Computed values

We ran GGA-PBE on rock-salt yttrium monoselenide and found that its electronic DOS in a window of about ±0.2 eV centered on the Fermi energy is 0.522 states/eV per atom, its average band velocity magnitude at EF is 8.101 10⁵ m/s, its GH is 30.03 GPa, its Hill Young's modulus EH is 79.95 GPa, its second-order elastic constant C11 is 191.1 GPa and its second-order elastic constant C12 is 22.88 GPa.
We ran DFT-LDA on hcp nickel (-0.8% uniaxial strain along [1-100]) and found that its electronic DOS in a window of about ±0.2 eV centered on the Fermi energy is 1.958 states/eV per atom, its near-EF spin polarization is -83.02 %, its highest spin moment of any atom is 0.676 μ_B, its total energy per atom referenced to zero strain is 0.572 meV per atom and its uniaxial stress σ (positive in tension) is -2.485 GPa. Experimentally, unstrained Ni (fcc, Fm-3m) has an ordered moment of 0.6 μB (for Ni, 0 K, neutron diffraction).
When rhombohedral Hf₂Ti₃N₅ (space group R3̄m, No. 166) (+2% biaxial strain in the (0001) plane, other dimensions held) is calculated with RPBE, the electronic DOS in a window of about ±0.2 eV centered on the Fermi energy is 0.410 states/eV per atom.
When orthorhombic CaCu₃Zn₂ (space group Cmmm, No. 65) (-3% biaxial strain in the (010) plane, other dimensions held) is calculated with GGA-PBE, the electronic DOS in a window of about ±0.2 eV centered on the Fermi energy is 0.436 states/eV per atom.
We ran GGA-PBEsol on rock-salt HfN (space group Fm-3m) and found that its electronic DOS in a window of about ±0.2 eV centered on the Fermi energy is 0.302 states/eV per atom, its average band velocity magnitude at EF is 10.95 10⁵ m/s, its GH is 168.9 GPa, its Hill Young's modulus EH is 424.9 GPa, its second-order elastic constant C11 is 651.4 GPa and its second-order elastic constant C12 is 112.3 GPa. Experimentally, HfN (Fm-3m) has a shear modulus of 141 GPa (isotropic average), a Young's modulus of 498 GPa (rock salt, orientation average from single-crystal elastic constants), a C11 of 679 GPa (295 K, neutron scattering) and a C12 of 119 GPa (rock salt).
When tetragonal PtCoCuAl (space group P4mm, No. 99) is calculated with r²SCAN, the electronic DOS in a window of about ±0.2 eV centered on the Fermi energy is 0.620 states/eV per atom, the average band velocity magnitude at EF is 3.558 10⁵ m/s, the near-EF spin polarization is -39.12 % and the highest spin moment of any atom is 1.399 μ_B.
When rock-salt thorium mononitride (space group Fm3̄m, No. 225) is calculated with LDA (VWN), the electronic DOS in a window of about ±0.2 eV centered on the Fermi energy is 0.490 states/eV per atom and the average band velocity magnitude at EF is 7.074 10⁵ m/s.
When hexagonal Mg₃N (space group P6₃22, No. 182) is calculated with GGA-PBE, the electronic DOS in a window of about ±0.2 eV centered on the Fermi energy is 0.424 states/eV per atom.
We ran PW91 on a two-dimensional (2D) nanosheet of Hf₂VSe₆ and found that its electronic DOS in a window of about ±0.2 eV centered on the Fermi energy is 0.527 states/eV per atom, its near-EF spin polarization is 83.15 % and its highest spin moment of any atom is 1.212 μ_B.
When hexagonal SiIn (space group P6₃mc, No. 186) is calculated with RPBE, the electronic DOS in a window of about ±0.2 eV centered on the Fermi energy is 0.531 states/eV per atom and the average band velocity magnitude at EF is 6.869 10⁵ m/s.
When rhombohedral Zr₂Nb₃N₅ (space group R3̄m, No. 166) (on the lattice of Ru2Nb3N5) is calculated with GGA-PBE, the electronic DOS in a window of about ±0.2 eV centered on the Fermi energy is 0.393 states/eV per atom.
When Rb2CdHfSe4 (space group P-6m2) (+1.5% biaxial strain in the (0001) plane, other dimensions held) is calculated with GGA-PBE (remark: doubtful), the electronic DOS in a window of about ±0.2 eV centered on the Fermi energy is 0.560 states/eV per atom.
We ran LAK on WCoGe (space group P3112) and found that its electronic DOS in a window of about ±0.2 eV centered on the Fermi energy is 0.746 states/eV per atom.
We ran r²SCAN on HfTi3 (space group P4/mmm) (+6.75% shear strain between [110] and [001]) and found that its electronic DOS in a window of about ±0.2 eV centered on the Fermi energy is 1.573 states/eV per atom, its total energy per atom referenced to zero strain is 17.18 meV per atom and its shear stress component is 4.330 GPa.
We ran GGA-PBEsol on a two-dimensional (2D) nanosheet of HfTaSSe₃ (-0.8% biaxial strain in its plane) and found that its electronic DOS in a window of about ±0.2 eV centered on the Fermi energy is 0.329 states/eV per atom, its total energy per atom referenced to zero strain is 1.459 meV per atom and its avg. in-plane σ2D (tension > 0) is -0.827 N/m.
When tetragonal SnSi₂ (space group I4/mmm, No. 139) is calculated with DFT-LDA, the electronic DOS in a window of about ±0.2 eV centered on the Fermi energy is 0.449 states/eV per atom, the average band velocity magnitude at EF is 12.55 10⁵ m/s and the energy difference ΔE with respect to the P3̄m1 phase is 235.0 meV per atom.
We ran r²SCAN on HfZrVN3 (space group P3m1) (-2.4% biaxial strain in the (0001) plane) (remark: doubtful) and found that its electronic DOS in a window of about ±0.2 eV centered on the Fermi energy is 0.460 states/eV per atom, its total energy per atom referenced to zero strain is 17.44 meV per atom and its average of the two in-plane principal stresses (tension taken as positive) is -11.18 GPa.
We ran SCAN on tetragonal AgAuPb₄ (space group I422, No. 97) and found that its electronic DOS in a window of about ±0.2 eV centered on the Fermi energy is 0.378 states/eV per atom.
When WReSe3Te (space group P3m1) is calculated with rSCAN, the electronic DOS in a window of about ±0.2 eV centered on the Fermi energy is 0.341 states/eV per atom, the near-EF spin polarization is 76.25 % and the highest spin moment of any atom is 0.810 μ_B.
When hexagonal HfFeGe (space group P6̄2m, No. 189) is calculated with GGA-PBEsol, the electronic DOS in a window of about ±0.2 eV centered on the Fermi energy is 0.569 states/eV per atom.
We ran LDA+U on orthorhombic CuTlF₄ (space group Cmmm, No. 65) (at 1 GPa) and found that its electronic DOS in a window of about ±0.2 eV centered on the Fermi energy is 0.219 states/eV per atom, its near-EF spin polarization is -3.71 % and its highest spin moment of any atom is 0.713 μ_B.
When tetragonal AlGa (space group P4/mmm, No. 123) is calculated with GGA-PBE, the electronic DOS in a window of about ±0.2 eV centered on the Fermi energy is 0.390 states/eV per atom and the average band velocity magnitude at EF is 14.65 10⁵ m/s.
When CuSn3O4 (space group P4mm) (+3% biaxial strain in the (001) plane) is calculated with DFT-LDA, the electronic DOS in a window of about ±0.2 eV centered on the Fermi energy is 0.249 states/eV per atom.
We ran rev-vdW-DF2 on trigonal CrSeTe (space group P3m1, No. 156) (+2.25% shear strain between [0001] and [11-20]) and found that its electronic DOS in a window of about ±0.2 eV centered on the Fermi energy is 0.527 states/eV per atom, its average band velocity magnitude at EF is 4.308 10⁵ m/s, its near-EF spin polarization is 55.39 %, its highest spin moment of any atom is 2.581 μ_B, its total energy per atom referenced to zero strain is 0.651 meV per atom and its shear stress component is 0.398 GPa.
When B2 ruthenium aluminide (space group Pm3̄m, No. 221) is calculated with GGA-PBE, the electronic DOS in a window of about ±0.2 eV centered on the Fermi energy is 0.801 states/eV per atom, the average band velocity magnitude at EF is 5.530 10⁵ m/s, the GH is 107.0 GPa, the Hill Young's modulus EH is 272.8 GPa, the second-order elastic constant C11 is 315.9 GPa and the second-order elastic constant C12 is 144.4 GPa. In the lab, RuAl (Pm-3m) shows a shear modulus of 106 GPa (polycrystal, experimental column of Table 8) and a Young's modulus of 271 GPa (polycrystal, experimental column of Table 8).
When orthorhombic MgCuO₂ (space group Pmc2₁, No. 26) is calculated with GGA-PBEsol, the electronic DOS in a window of about ±0.2 eV centered on the Fermi energy is 0.636 states/eV per atom, the near-EF spin polarization is -90.58 % and the highest spin moment of any atom is 0.605 μ_B.
We ran vdW-DF-cx on cubic MgLu₂Ga (space group Fm3̄m, No. 225) and found that its electronic DOS in a window of about ±0.2 eV centered on the Fermi energy is 0.595 states/eV per atom and its average band velocity magnitude at EF is 3.902 10⁵ m/s.
We ran rev-vdW-DF2 on rhombohedral HgCTe₂ (space group R3m, No. 160) and found that its electronic DOS in a window of about ±0.2 eV centered on the Fermi energy is 0.518 states/eV per atom and its average band velocity magnitude at EF is 4.488 10⁵ m/s.
When monoclinic Au₂NiSn (space group C2/m, No. 12) (at 0.5 GPa) is calculated with GGA-PBE (remark: doubtful: it relaxed to a cell whose proportions differ from the given one's by over 8%), the electronic DOS in a window of about ±0.2 eV centered on the Fermi energy is 0.726 states/eV per atom and the average band velocity magnitude at EF is 4.417 10⁵ m/s.
When 3C-elemental silver is calculated with r²SCAN, the electronic DOS in a window of about ±0.2 eV centered on the Fermi energy is 0.258 states/eV per atom, the average band velocity magnitude at EF is 14.71 10⁵ m/s, the GH is 29.94 GPa, the Hill Young's modulus EH is 81.97 GPa, the second-order elastic constant C11 is 125.5 GPa and the second-order elastic constant C12 is 93.71 GPa. Experimentally, it has a shear modulus of 28 GPa (approximate), a Young's modulus of 83 GPa (polycrystal, annealed, commercial purity), a C11 of 124 GPa (single crystal, 300 K) and a C12 of 90.7 GPa (single crystal).
When Ti2SiGe (space group Pmmm) (+0.75% biaxial strain in the (001) plane) is calculated with GGA-PBE, the electronic DOS in a window of about ±0.2 eV centered on the Fermi energy is 0.570 states/eV per atom and the average of the two in-plane principal stresses (tension taken as positive) is 1.565 GPa.
When hexagonal lanthanum chromium oxide (space group P6₃/mmc, No. 194) is calculated with GGA-PBE, the electronic DOS in a window of about ±0.2 eV centered on the Fermi energy is 0.623 states/eV per atom, the near-EF spin polarization is 100 %, the highest spin moment of any atom is 2.879 μ_B and the energy difference ΔE with respect to the Pm3̄m phase is 183.0 meV per atom. Experiment gives LaCrO3 (Pnma) an ordered moment of 2.45 μB (for Cr, 4.2 K).